Simulation summary

Sc<sub>4</sub>Ta<sub>2</sub>B<sub>3</sub>C (P1) / DFT-HSE06 / electronic DOS in a window of about ±0.4 eV centered on the Fermi energy: 0.445 states/eV per atom / Sc<sub>2</sub>TaC<sub>2</sub>–Sc<sub>2</sub>TaB<sub>2</sub> mixing energy (C2/c endmembers as reference): -2.567 meV per atom
YAg<sub>2</sub>Al (Fm-3m), (1 1 0) slab, t<sub>film</sub> = 7.1 Å / DFT-PBEsol / electronic DOS in a window of about ±0.2 eV centered on the Fermi energy: 0.598 states/eV per atom
fluorite-type CoSi2 (Fm-3m) / HSEsol / volume: 12.2 Å³/atom [experimental value: volume = 12.87 Å³/atom (diffraction)]
Sc5SbTe4 (I4/m), (100) surface, 9.2 Å film / HISS / electronic DOS in a window of about ±0.2 eV centered on the Fermi energy: 0.482 states/eV per atom
Rb2VCl5Br (I4mm), neutral V interstitial, 36-atom cell / DFT-r2SCAN / maximum atomic displacement in the host lattice: 0.234 Å
Sn<sub>4</sub>Ge<sub>3</sub>C (Cm) / DFT-r2SCAN (remark: doubtful: the cell and its end members may not have kept one structure) / SnGe–SnC mixing energy (C2/m endmembers as reference): 117.3 meV per atom
Sc4Au2HgAl (C2/m) / DFT (LDA) / electronic DOS in a window of about ±0.4 eV centered on the Fermi energy: 0.837 states/eV per atom
WIr<sub>2</sub>Rh (Amm2), neutral vacancy on the tungsten sublattice (V<sub>W</sub>) (site 2 of 2), 32-atom cell, chemical potentials of the pure elements / rMS-RPBEl (remark: doubtful: it includes the strain energy of another functional's geometry) / E<sub>f</sub>: 2.93 eV
Na<sub>2</sub>CdGeO<sub>4</sub> (I-4) / r2SCAN+D3(BJ) / theoretical max. energy gap near E<sub>F</sub>: 2.728 eV / theoretical HOMO-LUMO gap: 2.728 eV
Pt<sub>3</sub>SSe<sub>2</sub>Te<sub>3</sub> (Cm), neutral selenium-on-tellurium antisite (Se<sub>Te</sub>) (site 1 of 3), 27-atom cell, chemical potentials of the pure elements / r2SCAN+rVV10 / E<sub>f</sub>: -0.01 eV
Sb<sub>2</sub>STe<sub>2</sub> (P2/m), isolated sheet, 2 layers thick / SG4 / ionization energy: 4.89 eV
CaPtSi (P2<sub>1</sub>3) / BEEF-vdW / volume: 21.9 Å³/atom
Y<sub>2</sub>Te<sub>3</sub> (Fddd) / DFT-HSE06 / cell parameter a: 8.752 Å / unit cell dimension b: 12.31 Å / c lattice constant: 26.11 Å / D<sub>calc</sub>: 5.295 g/cc / average distance from each atom to its closest neighbor: 3.068 Å / shortest nearest-neighbor distance: 3.066 Å
RbTlS<sub>5</sub> (Cm), neutral vacancy on the sulfur sublattice (V<sub>S</sub>) (site 1 of 3), 28-atom cell, chemical potentials of the pure elements / DFT-PBEsol / E<sub>f</sub>: 0.29 eV
AgCu<sub>5</sub> (Cmmm), (1 0 0) slab, t<sub>film</sub> = 10.9 Å / DFT-HSE06 (remark: doubtful: it includes the strain energy of another functional's geometry) / specific surface energy: 1.19 J/m2
BaLaAu<sub>4</sub> (P6/mmm), (11-20) slab, t<sub>film</sub> = 9.5 Å / r2SCAN+SOC (remark: doubtful: it includes the strain energy of another functional's geometry) / specific surface energy: 0.89 J/m2
Hf<sub>3</sub>Rh<sub>2</sub>PdGaAl<sub>2</sub> (Amm2) / DFT-r2SCAN / cell parameter a: 3.332 Å / unit cell dimension b: 12.49 Å / c lattice constant: 7.291 Å / D<sub>calc</sub>: 10.63 g/cc / average distance from each atom to its closest neighbor: 2.648 Å / shortest nearest-neighbor distance: 2.541 Å
In<sub>2</sub>HfSe<sub>3</sub> (P2<sub>1</sub>/m), neutral interstitial hafnium (Hf<sub>i</sub>), periodic cell with 48 atoms / r2SCAN+rVV10 (remark: doubtful: the moment doesn't fit the electron count, so bands are partly filled on this k-mesh) / total magnetization of the cell: 0.768 Bohr magnetons / largest on-site spin moment: 0.201 Bohr magnetons
ZrGeO<sub>4</sub> (C2/c), iron replacing zirconium (Fe<sub>Zr</sub>), site fraction 1/4 / DFT-r2SCAN / substitutional energy: 9.69 eV
La5Zn4Al (P4/mmm), (110) surface, 10.4 Å film / DFT-r2SCAN / specific surface energy: 0.81 J/m2
Sc<sub>2</sub>Rh<sub>3</sub>Ga (P-3m1), (10-10) slab, t<sub>film</sub> = 3.8 Å / PET-OMat-S (machine-learned potential) / specific surface energy: 1.73 J/m2
InSb-IV (Cmcm) / SG4 / electronic DOS in a window of about ±0.4 eV centered on the Fermi energy: 0.362 states/eV per atom
hexagonal-diamond Ge (P6<sub>3</sub>/mmc), substitutional ruthenium impurity (Ru<sub>Ge</sub>), site fraction 1/48 / DFT-r2SCAN / cell parameter a: 3.990 Å / c lattice constant: 6.595 Å / avg. dopant–NN distance (4 neighbors): 2.373 Å / relative change in volume per atom: -0.239 %
HgZn<sub>2</sub>Se<sub>3</sub> (Cc), (0 1 0) slab, t<sub>film</sub> = 18.5 Å / DFT-PBEsol / theoretical direct band gap: 0.842 eV